Computed values

[DFT-r2SCAN] BaAgSn in P63/mmc: heat of formation = -0.53 eV/atom
[DFT-r2SCAN] CrTe2 in Pa-3 (remark: the magnetic order is undecided): maximum local magnetic moment = 3.23 μB, spontaneous magnetization = 0.00 T, magnitude of the spin polarization at the Fermi level = 0.0 %, energy of the lowest non-ferromagnetic order relative to the ferromagnetic state = -1 meV per magnetic atom; vs observed: CrTe2 (P-3m1): saturation moment per atom = 0.7 μB (magnetisation)